First-principles data

When the (11-20) surface plane of ordered BaAgAs0.5Sb0.5 (space group P-6m2) (4.7-Å-thick slab) is calculated with HISS, the theoretical band gap is 1.52 eV.

Experiment gives bulk ZrB12 (Fm-3m) a band gap of 0 eV (a metal, no gap). We ran PBEsol on the (001) surface plane of ZrB12 (space group Fm-3m) (3.7-Å-thick slab) and found that its theoretical band gap is 0.00 eV.

We ran HSE06 on a (001) film of La8PdSn2 (about 13 Å thick (on the ordered crystal's own axes)) and found that its theoretical band gap is 0.00 eV.

We ran HSE06 on Ti2NiSi2 (space group P4/mbm) and found that its theoretical band gap is 0.00 eV.